DFT results

1. iron gallium carbide (Fe3Ga2C) (P4_132, cubic): GGA-PBE unit cell dimension a 6.396 Å
2. gallium aluminum nitride (GaAl2N3) (P3m1, trigonal), (0001) plane strained biaxially by +1%: PET-OMAD-S (machine-learned potential) E_strained − E_unstrained 2.844 meV atom⁻¹, ⟨σ∥⟩ (tension positive) 4.155 GPa
3. lead zinc selenide (PbZnSe2) (P-6m2, hexagonal): rev-vdW-DF2 cell volume per atom 31.1 Å^3/atom
4. rubidium copper oxide (Rb3CuO2) (R-3c, rhombohedral): GGA-PBE calculated direct band gap 1.430 eV
5. tetragonal cuprous sulfide, +1% strain along [110], no Poisson relaxation: GGA-PBEsol (remark: doubtful) directionally averaged hole effective mass (harmonic mean) 0.954 m0 [observed: Cu2S (P21/c): hole mass = 1.82 m_e (2.2e+19 carriers per cm³, 300 K, undoped)]
6. Pd6SiGe2 (P3, trigonal), (0001) plane strained biaxially by +0.8%: GGA-PBE (remark: doubtful) E_strained − E_unstrained 0.627 meV atom⁻¹
7. B3NP2 (Imm2, orthorhombic), (100) plane strained biaxially by +1%: PET-OMAD-S (machine-learned potential) E_strained − E_unstrained 3.119 meV atom⁻¹, ⟨σ∥⟩ (tension positive) 5.212 GPa
8. Zn3In2Si3N8 (Pm, monoclinic), -1.5% [100] uniaxial strain: HSE06@PBE calculated direct band gap 2.034 eV
9. hafnium zirconium niobium oxide (HfZrNb2O8) (P-4m2, tetragonal), (001) plane strained biaxially by +2%: GGA-PBE ε⊥ (normal to the (001) plane) -0.887 %
10. magnesium metasilicate ilmenite: GGA-PBEsol cell volume per atom 8.8 Å^3/atom [observed: volume = 8.75 Å³/atom (diffraction)]
11. half-Heusler LiAlGe: MACE-MPA-0 (machine-learned potential) heat of formation -0.26 eV per atom
12. tin germanide (SnGe7) (P-43m, cubic): GFN1-xTB (tight binding) cell volume per atom 25.2 Å^3/atom
13. 1T-platinum(IV) sulfide (P-3m1, trigonal), in the PtSe2 lattice: optB88-vdW compression modulus 20 GPa
14. LiBiTeO6 (Imma, orthorhombic), (001) plane strained biaxially by +1.5%: GGA-PBEsol (remark: doubtful: the gap is so narrow that the bands may be inverted) average electron effective mass 0.40 m0
15. NbSe2 (niobium diselenide), sheet, in the MoSe2 lattice: GGA-PBE ⟨dNN⟩ 2.585 Å, separation of the outermost nuclei along the surface normal 3.467 Å, average distance from the Nb site to its 6 nearest neighbors 2.585 Å
16. LaLuO3 (lanthanum lutetium oxide) (P3m1, trigonal): SevenNet-l3i5 (machine-learned potential) cell volume per atom 14.7 Å^3/atom